Computed values

Ruddlesden–Popper Sr3Ti2O7 in No. 139, (001)-oriented surface / DFT (r2SCAN) / VBM depth below vacuum: 4.03 eV
orthorhombic Sc6RuTe2 in No. 38, NM calculation / DFT (r2SCAN) / V/N: 22.2 Å³/atom
Au in Fm-3m, (111) surface / RPBE / γ_surf: 0.54 J/m^2 [expt.: Au (Fm-3m): mean surface energy 1.4 J/m² (solid-vapor)]
FeSi in Pm-3m / DFT (r2SCAN) / net magnetization: 0.00 μB/atom [expt.: FeSi (phase not stated): saturation moment per atom 0.1 μB (5 K, disordered alloy, per Fe atom, magnetisation measurements)]
NbW5 in Cmmm, interstitial S / DFT (r2SCAN) / relaxation volume of one S interstitial: 19.7 Å³ / M_tot(host cell + one S atom) − M_tot(host cell): 0.00 μB
chalcopyrite AgAlSe2 in I-42d / r2SCAN+rVV10 / computed minimum vertical gap between the valence and conduction bands: 1.77 eV [expt.: band gap 2.7 eV (powder, diffuse reflectance)]
orthorhombic LuMgCrS4 in No. 74 / DFT (r2SCAN) / V/N: 21.1 Å³/atom
tetragonal MgAs4 in No. 92 / r2SCAN+rVV10 / E_form of the lowest-energy stoichiometric antisite pair: 2.70 eV
tetragonal CuHf7Zr8O32 in No. 121 / DFT (r2SCAN) / enthalpy of formation: -3.48 eV/atom
cubic AgPd5Se8 in No. 216, (210)-oriented surface / DFT (r2SCAN) / γ_surf: 0.55 J/m^2
HfTeSe in P21/m / r2SCAN+rVV10 / bulk elastic modulus: 28 GPa
orthorhombic Mn3Ni5 in No. 65 / DFT (r2SCAN) / net magnetization: 0.74 μB/atom
hexagonal ZrMn6Sn6 in No. 191 / DFT (r2SCAN) / D_calc: 7.69 g/cm^3 / formation energy ΔEcp relative to the most competing phases: 7 meV/atom / cohesive energy Ec: 3.55 eV/atom / density of states at the Fermi level: 0.75 per eV per atom
tetragonal MnGa4Al in No. 140 / DFT (r2SCAN) / bulk elastic modulus: 71 GPa
hexagonal Ti2Cr3Si in No. 194, (20-21)-oriented surface, NM calculation / DFT (r2SCAN) / γ_surf: 2.85 J/m^2
double perovskite Ba2ScTaO6 in Fm-3m, (211) surface / DFT (r2SCAN) / γ_surf: 1.46 J/m^2
orthorhombic Th2Al3Si4 in No. 64 / RPBE / E_ads(N) from RPBE: -1.55 eV
TiSnS3 in Pnma / evGW0 / computed energy gap: 1.11 eV
Ba8La15WO32 in R-3m / hybrid DFT (HSE06) / V/N: 20.0 Å³/atom
B-type gadolinium sesquioxide / DFT (r2SCAN) / enthalpy of formation: -3.70 eV/atom [expt.: formation enthalpy -1815.6 kJ/mol (monoclinic, 298 K)]
Hf2S3 in C2/m / DFT (LDA) / V/N: 18.6 Å³/atom
cubic Cd4TeS3 in No. 215 / hybrid DFT (HSE06) / computed minimum vertical gap between the valence and conduction bands: 1.64 eV
monoclinic MgAl(HPO4)(PO4)·2H2O in No. 4, (001)-oriented surface / DFT (r2SCAN) / VBM depth below vacuum: 8.07 eV
orthorhombic SrCu3Al5 in No. 62 / DFT (r2SCAN) / net magnetization: 0.00 μB/atom